GGA-PBE predicts that CuSiSb2 (space group P4/mmm) (at 2 GPa) has an atomic volume of 20 Å3/atom.
PET-OMat-S (machine-learned potential) gives Ga2InAsSb2 (space group Imm2) (remark: without LO-TO splitting) a highest phonon wavenumber at q = 0 (without LO–TO splitting) of 232 cm^-1.
GGA-PBE gives a sheet of WMoS2Se2 (+1.6% uniaxial strain along a shortest lattice vector) a softest optical mode frequency at q = 0 (negative if unstable) of 113.3 cm^-1.
LDA predicts that SnZnO₂ (tin zinc oxide) (space group P4mm) has an electron effective mass of 0.46 m0.
GGA-PBE gives Sn₅STe₄ (space group I4/mmm) an a of 4.470 Å, a c of 31.46 Å, a crystallographic density D_x of 6.003 g/cm^3 and an average nearest-neighbor distance ⟨d_NN⟩ of 3.068 Å.
GGA-PBEsol gives GeSi₇C₇Sn (space group P3m1) (under uniaxial strain of -1% in the [0001] direction) an atomic volume of 12 Å3/atom.
GGA-PBEsol gives RbInS2 (space group I4/mcm) an elastic-constant Debye temperature T_D of 206.3 K.
GGA-PBEsol predicts that SiGe (space group R-3m) (ε_biax = +1.5% in the (0001) plane, all other strains zero) (remark: doubtful: the gap is so narrow that the bands may be inverted) has a m_h* (harmonic average over directions) of 0.090 m0.
PET-OMat-S (machine-learned potential) predicts that Hf2WC3 (space group I4/mmm) has a Voigt–Reuss–Hill shear modulus of 178.4 GPa, a polycrystalline Young's modulus (Hill) of 435.1 GPa, an elastic stiffness constant C11 of 479.3 GPa, an elastic stiffness constant C12 of 183.0 GPa, an elastic stiffness constant C13 of 103.5 GPa and an elastic stiffness constant C33 of 589.4 GPa.
rev-vdW-DF2 gives 1T-TiTe₂ (space group P-3m1) (ε_biax = -2.4% in the (0001) plane, all other strains zero) (remark: without LO-TO splitting) a highest phonon wavenumber at q = 0 (without LO–TO splitting) of 282 cm^-1.
LDA gives cubic BAs (space group F-43m) a m_h* (harmonic average over directions) of 0.234 m0.
r²SCAN gives InAlO₃ (indium aluminum oxide) (space group P6₃/mmc) (+2% (10-10) biaxial strain) (remark: doubtful) a m_h* (harmonic average over directions) of 1.505 m0.
GGA-PBE gives L10 NiZn (under uniaxial strain of +1% in the [110] direction) (remark: without LO-TO splitting) a highest phonon wavenumber at q = 0 (without LO–TO splitting) of 247 cm^-1.
AM05 predicts that a freestanding sheet of MoSTe (+2% equibiaxial in-plane strain) has a softest optical mode frequency at q = 0 (negative if unstable) of 157.7 cm^-1.
Experiment gives unstrained GeO2 (rutile, P42/mnm) a band gap of 4.68 eV (10 K, optical absorption). GW (G0W0@PBE) gives rutile GeO₂ (space group P4₂/mnm) (sheared by +2.25% between the [100] and [001] axes) a theoretical electronic band gap of 3.0 eV.
GGA-PBEsol gives Cd₆S₅Se (space group P3m1) a theoretical direct band gap of 0.727 eV.